DFT results

Calculations on Ba2Ag2O2Se (Immm) with r2SCAN yield a hole mass (harmonic mean over directions) of 0.963 m_e.

Calculations on C3H5AuClN (P2_1/m) with r²SCAN+D3(BJ) yield a hole mass (harmonic mean over directions) of 3.356 m_e.

With TASK, we obtain for boron nitride (Fmm2) (strained +1.5% in shear between [100] and [010]) a hole mass (harmonic mean over directions) of 0.915 m_e.

With r2SCAN, we obtain for cadmium cyanamide (R-3m) (-1.6% (0001) biaxial strain) (remark: doubtful) a hole mass (harmonic mean over directions) of 0.844 m_e.

With r²SCAN+rVV10, we obtain for C5FeO5 (C2/c) (at 1 GPa) (remark: doubtful) a hole mass (harmonic mean over directions) of 5.490 m_e.

With AM05, we obtain for TiSiO4 (I-4m2) (remark: doubtful) a hole mass (harmonic mean over directions) of 4.183 m_e.

With r²SCAN-L, we obtain for SrGeBr6 (Fm-3m) (remark: doubtful) a hole mass (harmonic mean over directions) of 1.746 m_e.

As measured, unstrained Ni2SiO4 (Pnma) has an ordered moment of 2.03 μB (for Ni, 2 K, neutron powder diffraction). Calculations on Ni2SiO4 (Fd-3m) (+2% biaxial strain in the (001) plane) with PBEsol yield a hole mass (harmonic mean over directions) of 1.441 m_e, a largest spin moment on one atom of 1.555 μB, an energy relative to the unstrained cell of 7.900 meV/atom and a mean in-plane stress, positive in tension of 6.916 GPa.